| formula | symmetry | system | experiment | method | remark | result |
|---|---|---|---|---|---|---|
| ZrFe5B2 | Immm | - | - | PET-OMat-S (machine-learned potential) | without LO-TO splitting | highest-frequency Γ mode without LO–TO splitting 533 1/cm |
| In2Ti2Al3Sb7 | R3m | - | - | PET-OMat-S (machine-learned potential) | - | formation energy from the elements -0.05 eV/atom |
| CoNiZnO<sub>4</sub> | #74 | at 5 GPa | - | GGA-PBEsol | - | mean atomic volume 9.3 A^3/atom |
| Ti<sub>6</sub>CoPt | #139 | - | - | HSE06 | - | electronic density of states near the Fermi level (within about 0.2 eV) 0.830 states/eV per atom |
| YSc2Al2N5 | R3m | - | - | r²SCAN | - | formation energy from the elements -1.72 eV/atom |
| MnFe<sub>3</sub>Ni<sub>12</sub> | #123 | -0.5% uniaxial strain along [110] | - | PBEsol+DMFT | - | largest persistent d-electron local moment in the paramagnet 3.420 Bohr magnetons; instantaneous d-shell moment (maximum over sites) 3.605 Bohr magnetons |
| PdCoNi<sub>4</sub> | #47 | - | - | PBEsol+SOC | - | magnetic moment 0.77 μ_B/atom |
| C5H4N2O3S2 | P-1 | -2.4% biaxial strain in the (001) plane | unstrained C5H4N2O3S2 (P-1): volume = 11.38 Å³/atom (293 K, diffraction) | rVV10 | - | mean atomic volume 10.7 A^3/atom |
| CaWS<sub>4</sub> | #88 | - | - | GGA-PBEsol | - | mean atomic volume 23.4 A^3/atom |
| C<sub>3</sub>H<sub>9</sub>ClGe | #11 | at 4 GPa | - | HSE06+D3 | - | calculated band gap 6.85 eV |
| TaRuFeIn | #216 | - | - | MACE-MPA-0 (machine-learned potential) | - | compression modulus 213 GPa |
| CaLaAu<sub>2</sub>Pb<sub>2</sub> | #164 | - | - | r²SCAN | - | electronic density of states near the Fermi level (within about 0.2 eV) 0.405 states/eV per atom |
| C6H12N2O4 | P-1 | - | - | r2SCAN+D3(BJ) | - | formation energy from the elements -0.53 eV/atom |
| Co<sub>3</sub>Zn<sub>2</sub>B<sub>2</sub> | #65 | no spin | - | HISS | - | mean atomic volume 9.4 A^3/atom |
| LaCoNb<sub>2</sub>O<sub>7</sub>Cl | #123 | - | a = 3.908, c = 11.63 Å (295 K, powder X-ray diffraction) | r²SCAN | - | crystal density 4.995 g cm⁻³; mean distance to the closest neighbouring atom 2.050 angstrom; unit-cell parameter a 3.857 angstrom; lattice parameter c 11.87 angstrom; mean distance d<sub>avg</sub> of the 2 nearest atoms from the Co site 1.860 angstrom |
| Rb2SrSn2S4 | C2/m | -1% biaxial strain in the (001) plane | - | GW (G₀W₀@HSE06) | - | calculated smallest direct gap 2.007 eV |
| Ca2IrZnO6 | R3 | - | - | MACE-MPA-0 (machine-learned potential) | - | mean atomic volume 12.3 A^3/atom |
| BeFe<sub>2</sub>Si | #123 | - | - | HSE06 | doubtful: it relaxed to a cell whose proportions differ from the given one's by over 8% | calculated band gap 0.00 eV |
| Ba<sub>3</sub>CaTa<sub>4</sub>Ir<sub>4</sub> | #107 | +1.6% uniaxial strain along [100] | - | r²SCAN | - | electronic density of states near the Fermi level (within about 0.4 eV) 0.803 states/eV per atom; E<sub>strain</sub> 2.145 meV per atom; longitudinal stress in uniaxial tension (+) or compression (−) 1.698 GPa |
| C7BrF4N | Pna21 | at 4 GPa | C7BrF4N (Pna21) at ambient pressure: volume = 14.34 Å³/atom (180 K, diffraction) | r2SCAN+D3(BJ)+SOC | - | mean atomic volume 11.6 A^3/atom |
| Zn<sub>4</sub>P<sub>6</sub>N<sub>12</sub>S | #217 | - | - | HSE06 | - | calculated smallest direct gap 5.939 eV |
| Ta6WSi | Pm-3 | - | - | HSE06 | - | calculated band gap 0.00 eV |
| TiTa<sub>3</sub>Co<sub>8</sub> | #156 | - | - | GGA-PBEsol | - | magnetic moment 0.18 μ_B/atom |
| Ta<sub>2</sub>WCo<sub>9</sub> | #160 | - | - | MACE-MPA-0 (machine-learned potential) | - | compression modulus 243 GPa |